Computed values

the study of a defect in DD-RSH-CAM (with r2SCAN's lattice and size correction) run on orthorhombic Ti2Sn3O10 [Cmm2], In on the Ti site finished: defect's donor level by DD-RSH-CAM, below the conduction-band bottom = 4.41 eV, defect's acceptor level by DD-RSH-CAM, above the valence-band top = 1.37 eV, defect's deepest level by DD-RSH-CAM, from the nearer band edge = 1.37 eV
r2SCAN run on cubic TiTaRe2 [Fm-3m] finished: volume = 15.6 Å³ per atom
r2SCAN+rVV10 run on orthorhombic Cu3NbTe2Se2(110) [Cmm2] (remark: may be polar) finished: surface energy = 0.71 J/m²
r2SCAN run on cubic MgRh2Ge(110) [Fm-3m] finished: surface energy = 1.27 J/m²
r2SCAN run on trigonal Fe2Co3Ga [P-3m1] finished: largest atomic moment = 3.00 μB, magnetisation = 1.71 T, size of the spin polarisation at Fermi level = 63 %, lead of parallel spins over the best other order = 116 meV per magnetic atom
r2SCAN run on tetragonal MgIn2S4 [P4_122] finished: volume = 22.2 Å³ per atom [lab value: MgIn2S4 (Fd-3m): volume 21.80 Å³/atom (diffraction)]
r2SCAN run on tetragonal Sc2ZrBC3 [P4/mmm], treated as non-magnetic finished: volume = 12.2 Å³ per atom
r2SCAN run on Ni2Ge [P63/mmc] finished: share of the equilibrium shape on {0001} = 5.6 %
r2SCAN run on rhombohedral Mo8Ga41 [R-3] finished: volume = 17.3 Å³ per atom [lab value: volume 17.43 Å³/atom (300 K, diffraction)]
r2SCAN+rVV10 run on ZrIn31Sb32 [P-43m] finished: volume = 34.8 Å³ per atom
r2SCAN run on orthorhombic TaRuP(210) [Pnma] finished: surface energy = 2.12 J/m²
the study of a defect (r2SCAN, against HSE06's band edges) run on chalcopyrite CuInSe2, H interstitial finished: defect's formation energy in mid-gap, under the growth that favours it = 1.46 eV
r2SCAN+rVV10 run on Bi2GaSe4 [R-3m], (0001) surface finished: work function = 5.06 eV
r2SCAN run on tetragonal Be7TlSn8As16 [I-4] finished: net moment = 0.00 μB per atom
an optimally tuned hybrid with spin-orbit coupling run on wolframite InTaO4 [P2/c] finished: computed band gap = 5.88 eV
HSE06 run on tetragonal Be15Ge16SbP32 [P-4] finished: computed band gap = 0.00 eV
r2SCAN run on orthorhombic Ba2ZnS3 [Pnma] finished: density = 4.49 g/cm³, energy above competing phases = -16 meV/atom, cohesive energy = 4.36 eV/atom [lab value: density 4.52 g/cm³ (orthorhombic, calculated from lattice parameters)]
DD-r2SCANH with spin-orbit coupling run on defect chalcopyrite CdGa2Te4 finished: excess of the least direct gap over the band gap by DD-r2SCANH = 0.04 eV
r2SCAN+rVV10 run on cubic Li2AuGe(110) [F-43m] finished: surface energy = 0.99 J/m²
r2SCAN run on tetragonal Fe4Ni15Si [P4/mmm] finished: volume = 10.8 Å³ per atom
r2SCAN+U run on BaNi2(AsO4)2 [R-3] finished: net moment = 0.00 μB per atom
r2SCAN run on cubic MgTiAu2 [Fm-3m] finished: bulk modulus = 129 GPa
the study of adsorption in HSE06 (starting from r2SCAN+rVV10's structures) run on Ba3AgSn3 [C2/m], (20-1) surface finished: adsorption energy of COOH by HSE06 = -1.25 eV, adsorption energy of COOH less that of HCOO by HSE06 = 1.280 eV, adsorption energy of HCOO by HSE06 = -2.53 eV
r2SCAN+rVV10, against HSE06's band edges run on tetragonal AgIn3Sb2Te2 [P-4m2], P interstitial finished: defect's donor level, below the conduction-band bottom = 0.16 eV, defect's acceptor level, above the valence-band top = 0.29 eV, defect's deepest level, from the nearer band edge = 0.16 eV
r2SCAN+rVV10 run on rhombohedral SnSb2Te4 [R-3m], treated as non-magnetic finished: volume = 32.5 Å³ per atom [lab value: SnSb2Te4 (R-3m): volume 31.94 Å³/atom (diffraction)]
r2SCAN+rVV10 run on PbCd2Cl6 [P-31m] finished: computed band gap = 3.90 eV
r2SCAN run on orthorhombic HfGe [Cmcm] finished: volume = 18.1 Å³ per atom
r2SCAN+U run on orthorhombic ScVO3 [Ibca], element: O finished: energy of a vacancy of O in a face = 5.33 eV
r2SCAN run on triclinic Mg2Cd3In6 [P-1], C interstitial (remark: sensitive to the k-mesh) finished: binding energy of one added C atom = -1.99 eV
r2SCAN run on TmZr3 [P63/mmc] (remark: 4f moments left out) finished: net moment = 0.00 μB per atom
r2SCAN run on Zr5Sn2C3 [R-3m] finished: density = 7.09 g/cm³, energy above competing phases = -2 meV/atom, cohesive energy = 6.71 eV/atom, states at Fermi level = 0.27 per eV per atom
HSE06 run on rhombohedral Pb2SbCl [R-3m] finished: computed least direct gap = 0.11 eV, computed band gap with spin-orbit coupling = 0.00 eV, density = 7.37 g/cm³, energy above competing phases = 10 meV/atom